Compound  Symmetry  System  Functional  Remark  Result  measured
Mg3AgAl3Ge2  #189  -  PET-MAD-S 1.6 (machine-learned potential)  -  formation enthalpy -0.2 eV/atom  -
BaCaBi2O4I2  #38  +2% isotropic strain within the (001) plane  r2SCAN meta-GGA  -  ε(0) 16  -
LaRu  #194  -  HSE06 hybrid DFT  -  C33 235.8 GPa; C44 17.87 GPa; ν_H 0.369; longitudinal wave velocity of the polycrystalline aggregate 4.017 km/s; speed of sound (shear waves, polycrystal) 1.830 km/s; Debye temperature from elastic wave velocities 209.1 K  -
Ba2HgO2Br2  #12  [001] axis strained uniaxially by +1.2%  GGA-PBEsol  -  ε(0) 11  -
KF (potassium fluoride)  #194  -  r2SCAN meta-GGA  -  V/N 23 Å³/atom  KF (Fm-3m): volume 19.11 Å³/atom (diffraction)
Mn2SnTe4  #65  -  PET-OMat-S (machine-learned potential)  not the ground state  formation enthalpy -0.1 eV/atom  -
Mg2HgZn2Se5  #160  -  HSE06 hybrid DFT  without LO-TO splitting  highest phonon wavenumber at q = 0 (without LO–TO splitting) 322 cm-1  -
MgAgCu2  #119  -  HSE06 hybrid DFT  -  DOS within ~0.2 eV of E_F 0.241 states/eV per atom; mean carrier speed at the Fermi energy 14.04 10⁵ m/s  -
MgInCu3Ag  #160  -  GGA-PBEsol  -  V/N 15 Å³/atom  -
PdNiGe  P4/nmm  +0.5% uniaxial strain along [001]  GGA-PBEsol  -  300 K lattice-scattering resistivity in the basal plane 11.88 μΩ cm; phonon-induced electrical resistivity in the c direction at room temperature 12.61 μΩ cm; electron-phonon coupling strength λ 0.121; electronic mean free path at room temperature 25.40 nm  -
Mg4RhPd2Au  #166  +2% [0001] uniaxial strain, lateral dimensions fixed  r2SCAN meta-GGA  -  DOS within ~0.2 eV of E_F 0.405 states/eV per atom; E(ε) − E(0) 3.528 meV atom⁻¹; tension-positive uniaxial stress 3.488 GPa  -
PtGe (platinum monogermanide)  #129  -  HSE06 hybrid DFT  -  DOS within ~0.2 eV of E_F 0.115 states/eV per atom  -